Computed values

Measurements on Cd(OH)Cl (P63mc) find a formation enthalpy of -498 kJ/mol (powder, 298 K, observed value from the National Bureau of Standards thermochemical tables).
Q: What does HSE06+D3 give for Cd(OH)Cl in P-3m1?
A: The energy of formation is -1.15 eV/atom.

Q: What does r²SCAN+U give for triclinic CaCu₁₅LaO₆₄Sr₃₉ in #1?
A: The energy of formation is -2.35 eV/atom.

Task: estimate the hybrid DFT (HSE06) result for tetragonal BaHfNaO₆Sb in #129.
Answer: energy of formation -2.53 eV/atom

Task: estimate the DFT (r2SCAN) result for orthorhombic C₅Hf₂N₁₀Sr in #47.
Answer: energy of formation -0.66 eV/atom